Simulation summary

Task: estimate the AM05 result for rhombohedral B5P2Bi2Sb [#160] (remark: doubtful: the gap is so narrow that the bands may be crossed or inverted).
Answer: calculated minimum direct band gap 0.444 eV

Q: What does CAM-B3LYP give for rhombohedral RbYbSe2 [#166] (remark: 4f levels left out)?
A: The calculated minimum direct band gap is 6.291 eV.

Q: What does GW (G₀W₀@HSE06) give for tetragonal AgGaS2 (-0.8% biaxial strain in the (100) plane)?
A: The calculated minimum direct band gap is 2.591 eV.
Measurements on unstrained AgGaS2 (I-42d) find a band gap of 2.62 eV (298 K).

Task: estimate the r²SCAN result for orthorhombic Ca3GeO [#74] (+2% uniaxial strain along [100], other dimensions held).
Answer: calculated minimum direct band gap 0.347 eV
As measured, Ca3GeO (Imma) has an optical gap of 0.8 eV (from a Tauc plot for a direct gap, at room temperature, by diffuse reflectance, on a pressed powder).

Q: What does HSE give for monoclinic Al8N4AsP3 [#8] (+2.25% uniaxial strain along [010], other dimensions held)?
A: The calculated minimum direct band gap is 0.824 eV, the total energy per atom referenced to zero strain is 5.130 meV per atom and the axial stress under uniaxial loading (tensile positive) is 4.886 GPa.

Task: estimate the rev-vdW-DF2 result for cubic CO2 [#205].
Answer: calculated minimum direct band gap 6.625 eV

Q: What does HSE06@PBE give for tetragonal ordered Cd0.5Zn0.5S [#115]?
A: The calculated minimum direct band gap is 2.493 eV.

Task: estimate the AK13 result for monoclinic Ca3Zn2CdS3Se3 [#8].
Answer: calculated minimum direct band gap 2.985 eV

Task: estimate the DSH result for C18H8N4O2 [P21/c] (at 4 GPa).
Answer: calculated minimum direct band gap 2.285 eV

Task: estimate the r2SCAN0 result for tetragonal Rb2CdGeSe4 [#82].
Answer: calculated minimum direct band gap 3.394 eV

Task: estimate the HSE result for Pb3SiO5 [I4/mcm].
Answer: calculated minimum direct band gap 2.865 eV

Task: estimate the GGA-PBEsol result for rhombohedral SrAsH [#160] (+0.75% biaxial strain in the (0001) plane).
Answer: calculated minimum direct band gap 1.524 eV